Ti₂CGe MAX phase (+1% equibiaxial strain in (0001)) was studied in DFT-PBEsol, where its unit cell dimension a equals 3.084 Å, its cell parameter along the c axis equals 12.80 Å, its volumetric mass density equals 5.683 g cm⁻³, its mean nearest-neighbor separation equals 2.266 Å, its shortest C–neighbor distance in the first coordination shell equals 2.114 Å and its first-shell C bond distance (max.) equals 2.114 Å. Experiment gives unstrained Ti2CGe (P63/mmc) a = 3.078 Å (powder) and a density of 5.68 g/cm³ (theoretical density from lattice parameters). MgAg₂Cd (#225) was studied in DFT-PBEsol, where its unit cell dimension a equals 6.585 Å, its volumetric mass density equals 8.197 g cm⁻³ and its mean nearest-neighbor separation equals 2.852 Å. Measurements on MgAg2Cd (Fm-3m) find a = 6.639 Å (diffraction). hexagonal vanadium diboride was studied in DFT-PBEsol, where its unit cell dimension a equals 2.981 Å, its cell parameter along the c axis equals 2.987 Å, its volumetric mass density equals 5.242 g cm⁻³ and its mean nearest-neighbor separation equals 1.907 Å. Measurements on it find a = 2.998 Å and a density of 5070 kg/m³. Within DFT-PBEsol, nitratine (NaNO3) (R-3c) is found to have a unit cell dimension a of 5.113 Å, a cell parameter along the c axis of 16.44 Å, a volumetric mass density of 2.275 g cm⁻³, a mean nearest-neighbor separation of 1.488 Å and a mean separation ⟨d⟩ between sodium and its 6 closest neighbors of 2.395 Å. In experiments on NaNO3 (R-3c), a = 5.07, c = 16.829 Å (soda niter (calcite type), 298 K, X-ray diffraction) and the density is 2.25 g/cm³ (298 K).